DFT results

PBE predicts that O$_{6}$Si$_{2}$Sn (No. 21) has a volume of 16.5 Å³ per atom.

PBEsol gives LaPd$_{2}$ (No. 191) (under biaxial strain of +1% in the (0001) plane) a volume of 21.8 Å³ per atom.

WC gives red copper oxide (No. 224) a volume of 12.7 Å³ per atom. Experimentally, it has a volume of 12.97 Å³/atom (diffraction).

PET-OMAD-S (machine-learned potential) predicts that CHf$_{8}$Mo$_{4}$N$_{3}$ (No. 164) has a volume of 15.2 Å³ per atom.

GFN1-xTB (tight binding) gives ordered Mo$_{0.5}$W$_{0.5}$S$_{2}$ (No. 164) (remark: doubtful: it relaxed to a cell whose proportions differ from the given one's by over 8%) a volume of 17.3 Å³ per atom.

MACE-MPA-0 (machine-learned potential) predicts that ordered Si$_{0.5}$Sn$_{0.5}$ (No. 44) has a volume of 27.3 Å³ per atom.

PBEsol gives BiLu$_{2}$P (No. 166) a volume of 24.1 Å³ per atom.

PBEsol predicts that ordered Ga$_{0.2}$Al$_{0.8}$P (No. 160) has a volume of 20.4 Å³ per atom.

PBE predicts that Ag$_{2}$Cu$_{7}$NiPt$_{2}$ (No. 47) (under biaxial strain of -1.2% in the (001) plane) has a volume of 13.4 Å³ per atom.

MACE-MPA-0 (machine-learned potential) gives Ba4PdO6 (R-3c) (+0.8% biaxial strain in the (10-10) plane) a volume of 18.3 Å³ per atom.

r2SCAN+rVV10 gives MoO$_{9}$W$_{2}$ (No. 65) a volume of 14.8 Å³ per atom.

PBE+D3(BJ) gives Cu4OS (P-43m) (+2% uniaxial strain along [111]) a volume of 16.1 Å³ per atom.

PBEsol gives delafossite CoO$_{2}$Pd (No. 166) a volume of 10.1 Å³ per atom.

SevenNet-l3i5 (machine-learned potential) gives Bi$_{2}$Rb (No. 227) a volume of 38.0 Å³ per atom.

PBEsol gives AsClLaTl (No. 160) a volume of 32.0 Å³ per atom.

PET-OMat-S (machine-learned potential) predicts that WMoB4 (P-6m2) has a volume of 9.2 Å³ per atom.